* YZrHCl (space group R3m, rhombohedral): WC DOS within ~0.2 eV of EF 1.099 states/eV per atom, mean Fermi velocity ⟨vF⟩ 1.527 10⁵ m/s
* zinc-blende GaSb (space group F-43m), neutral H interstitial, 32-atom cell: DFT-LDA (remark: doubtful) total spin magnetic moment of the cell 0.000 μB, maximum local spin moment 0.000 μB
* Hf2TiNbN4 (11-20) surface (space group R3m, rhombohedral), 6.2 Å thick layer: GGA-PBEsol surface energy per unit area 2.80 J/m²
* Pd3Au3Ga2 (10-10) surface (space group P-62m, hexagonal), 12.2 Å thick layer: HSE (remark: doubtful: it includes the strain energy of another functional's geometry) surface energy per unit area 1.19 J/m²
* Ta7Nb5 (space group Cmmm, orthorhombic), Mo_Nb defect (site 3 of 3), 1 of 10 replaced: r²SCAN a 6.607 Å, unit cell dimension b 19.75 Å, c lattice constant 3.298 Å, avg. dopant–NN distance (8 neighbors) 2.813 Å, ΔV/V (per-atom volumes) -0.648 %
* TeSe2 (space group R-3m, rhombohedral): HSE06+D3 volume 28.1 Å³ per atom
* ScInN2 (space group Pmc2_1, orthorhombic), Ti_Sc defect, 1 of 8 replaced: r²SCAN substitution energy E_sub 1.03 eV
* Ti2Au2C (space group R-3m, rhombohedral): HISS DOS within ~0.2 eV of EF 0.291 states/eV per atom
* Ti3CrCN3 (space group R3m, rhombohedral): r²SCAN DOS within ~0.4 eV of EF 0.290 states/eV per atom, spin polarization near EF -21.85 %, maximum local spin moment 2.529 μB
* Ca2Pt4Zn3Ga (space group P-4m2, tetragonal), Ga_Pt× defect (site 1 of 3), supercell size: 30 atoms: rev-vdW-DF2 DOS within ~0.4 eV of EF 0.387 states/eV per atom
* Pd7CuAs2 (space group I4/mmm), (100) surface, 7.9 Å film: r²SCAN E_vac − EF 4.65 eV
* WSiGe (space group P3_212, trigonal): GGA-PBEsol volume 14.1 Å³ per atom
* CaPtH4 (space group Immm, orthorhombic): TM CBM effective mass 0.26 mₑ
* 2H-Si (10-11) surface, 10.3 Å layer with hydrogen surface passivation: HSE12s calculated direct gap Eg,dir 1.811 eV; vs lab value: bulk Si (Fd-3m): smallest direct gap 3.3 eV (approximate direct optical transition threshold)
* TaW2SnS8, P_S defect (next to 3 W) in a sheet, 1 of 32 replaced: HSE E_vac − EF 6.04 eV
* Hf2Co3NiSi4 (space group P-4m2, tetragonal), Mo_Hf defect, 1 of 8 replaced: r²SCAN (remark: doubtful) total spin magnetic moment of the cell 4.581 μB
* Tl5InS4 (space group C2/m, monoclinic): r²SCAN+rVV10 calculated direct gap Eg,dir 1.466 eV
* LaRu2Sb2, (101) slab, ~8 Å thick, indexed on the ordered crystal's axes, outermost Sb replaced by As: r²SCAN net magnetization 0.19 Bohr magnetons per atom
* elpasolite K2NaCrF6: GGA-PBEsol volume 14.1 Å³ per atom; vs lab value: volume 14.17 Å³/atom (293 K, diffraction)
* Pd2AgSb (110) surface (space group Fm-3m, cubic), 4.6 Å thick layer: GGA-PBEsol E_vac − EF 4.50 eV
* Rb2TeO4 (space group I4/mmm, tetragonal), Ar_i× defect, supercell size: 35 atoms: r²SCAN maximum host-atom displacement 0.365 Å
* Ca4BiTe2Br (space group I4/mmm): GAM (remark: doubtful) CBM effective mass 0.35 mₑ
* GaAl3B2P6 (space group C2), Ge substituting for P (next to 2 Al and 2 B), 1 in 18: GGA-PBEsol (remark: doubtful: the moment doesn't fit the electron count, so bands are partly filled on this k-mesh) total spin magnetic moment of the cell 0.852 μB, maximum local spin moment 0.107 μB
* HfTaSi (100) surface (space group P4/nmm, tetragonal), 9.5 Å thick layer: SCAN+rVV10 DOS within ~0.2 eV of EF 0.760 states/eV per atom
* MoRuGe (space group P-6m2), (11-20) surface, 6.3 Å film: GGA-PBEsol surface energy per unit area 2.46 J/m²
* Ba3Sc2ZrO9 (space group P-3m1, trigonal), O_i× defect, 30-atom supercell, referenced to the pure elements: HSE (remark: doubtful: it includes the strain energy of another functional's geometry) defect formation enthalpy ΔHf 0.72 eV
* SrAuCuGe2 (100) surface (space group I-4m2, tetragonal), 8.7 Å thick layer: DFT-LDA (remark: doubtful) DOS within ~0.2 eV of EF 0.429 states/eV per atom
* Rh8Pt3 (space group C2/m, monoclinic): GGA-PBEsol DOS within ~0.4 eV of EF 1.492 states/eV per atom
* Ti3Ga (space group Pm-3n), neutral Ga vacancy, 32-atom cell: r²SCAN DOS within ~0.4 eV of EF 1.267 states/eV per atom
* WMo3S4Te4 (space group Cm, monoclinic), V_S× defect (site 2 of 4), supercell size: 24 atoms: rVV10 calculated energy gap between occupied and unoccupied states 0.000 eV
* TaNb6C3N4 (space group Cm, monoclinic), B_i× defect, 42-atom supercell, referenced to the pure elements: BEEF-vdW (remark: doubtful: it includes the strain energy of another functional's geometry) defect formation enthalpy ΔHf -1.73 eV
* YbMnSb2 (space group P4/nmm, tetragonal): PBEsol+SOC (remark: 4f levels left out; 4f moments left out) maximum local spin moment 3.108 μB, largest orbital moment magnitude on any atom 0.066 μB; vs lab value: YbMnSb2 (orthorhombic Pnma): ordered moment 3.17 μB (single crystal, for Mn, single-crystal neutron diffraction)